- AgZnNbO$_{4}$ (#82), ε$_{biax}$ = +1.5% in the (001) plane: SG4 volume per atom 16.4 Å³/atom
- Ta$_{3}$MoN$_{2}$ (#156): r²SCAN volume per atom 13.1 Å³/atom
- SrZnSn (P-6m2): HSE06 volume per atom 29.0 Å³/atom
- In2Ga3AlAs6 (C222), +3% biaxial strain in the (001) plane: TM volume per atom 24.9 Å³/atom
- Mo$_{2}$CrN (#194): PBEsol volume per atom 12.1 Å³/atom
- Hf4CO (I41md): r²SCAN volume per atom 15.7 Å³/atom
- Mo3S4 (R-3), at 6 GPa: r²SCAN volume per atom 18.0 Å³/atom; vs experiment: Mo3S4 (R-3) at ambient pressure: volume 18.99 Å³/atom (diffraction)
- C$_{4}$H$_{5}$NO$_{3}$ (#19), 3 GPa: r²SCAN+rVV10 volume per atom 7.8 Å³/atom; vs experiment: C4H5NO3 (P212121) at ambient pressure: volume 9.41 Å³/atom (133 K, diffraction)
- Sb$_{2}$Te$_{3}$ (#11): r²SCAN+D4 volume per atom 35.1 Å³/atom; vs experiment: Sb2Te3 (R-3m): volume 31.97 Å³/atom (302 K, diffraction)
- ScIrCoGe (#216), 15 GPa: r²SCAN volume per atom 13.4 Å³/atom
- CuPTe3 (P4_2/mnm), -2.25% biaxial strain in the (001) plane: PBEsol volume per atom 25.9 Å³/atom
- ordered Ba$_{0.75}$Sr$_{0.25}$O (#38): PBEsol volume per atom 25.3 Å³/atom
- Li$_{2}$TaO$_{3}$ (#15): PBEsol volume per atom 9.0 Å³/atom
- ordered Hf$_{0.5}$Ti$_{0.5}$GeO$_{4}$ (#44), ε$_{biax}$ = +0.75% in the (001) plane: r²SCAN volume per atom 10.5 Å³/atom
- BaAlCuS3 (Cmcm): PET-MAD-S 1.6 (machine-learned potential) volume per atom 20.1 Å³/atom
- ordered Sb$_{2.5}$P$_{3}$As$_{0.5}$Ga (#160): SevenNet-l3i5 (machine-learned potential) volume per atom 29.0 Å³/atom